* zinc-blende HgTe, under an applied pressure of 8 GPa: DFT (PBEsol) cell volume per atom 30.2 A^3/atom [observed: HgTe (F-43m) at ambient pressure: volume = 33.70 Å³/atom (diffraction)]
* B2 IrAl: DFT-LDA cell volume per atom 13.1 A^3/atom
* D022 TiAl3, +1% uniaxial deformation along [110]: MACE-MPA-0 (machine-learned potential) cell volume per atom 15.7 A^3/atom
* Na3Li3Sb2 in P-6m2: PET-OMAD-S (machine-learned potential) cell volume per atom 24.4 A^3/atom
* CuAl3 in I4/mmm: r2SCAN meta-GGA cell volume per atom 14.7 A^3/atom
* Ti2CuAg in P4/mmm: PET-OMAD-S (machine-learned potential) cell volume per atom 14.9 A^3/atom
* wurtzite ZnTe in P63mc: DFT (PBEsol) cell volume per atom 28.0 A^3/atom [observed: volume = 27.59 Å³/atom (diffraction)]
* YGaN2 in P3m1, -2% biaxial strain in the (0001) plane: DFT (PBEsol) cell volume per atom 14.3 A^3/atom
* tetragonal PbTiO3, biaxially strained by -2.4% in the (001) plane: DFT (PBEsol) cell volume per atom 13.1 A^3/atom [observed: unstrained PbTiO3 (P4mm): volume = 12.62 Å³/atom (298 K, diffraction)]
* LiCoTe2 in R-3m: DFT (PBEsol) cell volume per atom 20.6 A^3/atom
* body-centered cubic Ba, under an applied pressure of 4.5 GPa: DFT-LDA cell volume per atom 39.0 A^3/atom [observed: Ba (Im-3m) at ambient pressure: volume = 62.50 Å³/atom (5 K, diffraction)]
* Cs2SiF6 in Fm-3m: PET-MAD-S 1.6+D3(BJ) (machine-learned potential) cell volume per atom 19.1 A^3/atom [observed: volume = 19.52 Å³/atom (diffraction)]
* rock-salt NaBr in Fm-3m, at 4 GPa: PET-OMAD-S (machine-learned potential) cell volume per atom 22.8 A^3/atom [observed: NaBr (Fm-3m) at ambient pressure: volume = 26.65 Å³/atom (305 K, diffraction)]
* PdTe2 in P-3m1, biaxially strained by -2.4% in the (0001) plane: PET-MAD-S 1.6 (machine-learned potential) cell volume per atom 24.9 A^3/atom [observed: unstrained PdTe2 (P-3m1): volume = 23.90 Å³/atom (113 K, diffraction)]
* fcc Al, -2% uniaxial deformation along [001]: PET-OMAD-S (machine-learned potential) cell volume per atom 16.1 A^3/atom [observed: unstrained Al (Fm-3m): volume = 16.41 Å³/atom (diffraction)]
* HfPt2Sn in Fm-3m: MS2 cell volume per atom 17.6 A^3/atom
* cooperite (PtS), biaxially strained by -3% in the (001) plane: GFN1-xTB (tight binding) (remark: doubtful: it relaxed to a cell whose proportions differ from the given one's by over 8%) cell volume per atom 18.2 A^3/atom [observed: unstrained PtS (P42/mmc): volume = 18.36 Å³/atom (diffraction)]
* Ti2CuAl in P3m1: DFT (PBEsol) cell volume per atom 15.1 A^3/atom
* tetragonal Pt2Si, biaxially strained by +0.5% in the (001) plane: MACE-MPA-0 (machine-learned potential) cell volume per atom 15.7 A^3/atom [observed: unstrained Pt2Si (I4/mmm): volume = 15.49 Å³/atom (diffraction)]
* alpha-Ta2C in P-3m1: DFT-LDA cell volume per atom 13.4 A^3/atom [observed: volume = 13.77 Å³/atom (293 K, diffraction)]
* Sr2ZnN2 in I4/mmm: PW91 cell volume per atom 19.2 A^3/atom [observed: volume = 19.24 Å³/atom (diffraction)]
* LaNiBN in P4/nmm: DFT (PBEsol) cell volume per atom 12.6 A^3/atom [observed: volume = 13.29 Å³/atom (diffraction)]
* rock-salt ScN: AM05 cell volume per atom 11.2 A^3/atom [observed: volume = 10.94 Å³/atom (diffraction)]
* cubic SrCl2: PET-OMat-S (machine-learned potential) cell volume per atom 29.1 A^3/atom [observed: volume = 28.23 Å³/atom (diffraction)]
* zinc-blende AlP in F-43m, -1% uniaxial deformation along [111]: PET-OMAD-S (machine-learned potential) cell volume per atom 20.4 A^3/atom
* BaSi in Cmcm: PET-OMAD-S (machine-learned potential) cell volume per atom 30.3 A^3/atom [observed: volume = 30.97 Å³/atom (diffraction)]
* zinc-blende ZnS: DFT (PBEsol) cell volume per atom 19.2 A^3/atom [observed: volume = 19.84 Å³/atom (diffraction)]
* RbO3I in R3m: r2SCAN meta-GGA cell volume per atom 18.6 A^3/atom [observed: RbO3I (Pm-3m): volume = 18.47 Å³/atom (diffraction)]
* TaNbMoC2 in R3m: r2SCAN meta-GGA cell volume per atom 12.4 A^3/atom
* A15 W3Si in Pm-3n: PET-OMAD-S (machine-learned potential) cell volume per atom 14.7 A^3/atom
* Ca4SeS3 in Pm-3m: DFT (PBEsol) cell volume per atom 23.2 A^3/atom
* NaCl-type SrTe: DFT (PBEsol) cell volume per atom 36.0 A^3/atom